DFT results

[GGA-PBEsol] Au3 Bi2 Cs1 Na2 in R-3m: volume = 28 Å³/atom
[vdW-DF3-opt2] ordered In0.5Ga0.5P0.25As0.75 in P3m1: volume = 25 Å³/atom
[r2SCAN+rVV10] Pb1 S1 Se1 Zn1 in P63mc, at p = 2 GPa: volume = 24 Å³/atom
[GGA-PBEsol] Ti2AgPtGa2 in P-6m2: volume = 15 Å³/atom
[PET-OMAD-S (machine-learned potential)] ordered AlP0.6As0.4 in Imm2: volume = 21 Å³/atom
[HSE] La2Zn2Al4SiGe in Amm2: volume = 20 Å³/atom
[HSE06+D3(BJ)] Ga2 S1 Se2 in Cm, biaxially strained by -4.5% in the (100) plane: volume = 20 Å³/atom
[SCAN] Mg3PBr3 in Pm: volume = 29 Å³/atom
[r²SCAN] O6 Sr1 Ta2 in C2/m: volume = 15 Å³/atom; vs experimental value: O6 Sr1 Ta2 (Pnma): volume 13.12 Å³/atom (diffraction)
[PET-OMat-S (machine-learned potential)] tetragonal SiS2 in I-42d, +1.6% biaxial strain in the (001) plane: volume = 24 Å³/atom; vs experimental value: unstrained SiS2 (I-42d): volume 21.34 Å³/atom (diffraction)
[GGA-PBEsol] ordered Cs0.25K0.75H in I4/mmm, at p = 4.5 GPa: volume = 20 Å³/atom
[PET-OMAD-S (machine-learned potential)] Al1 Cu2 Se4 Tl1 in I-4: volume = 23 Å³/atom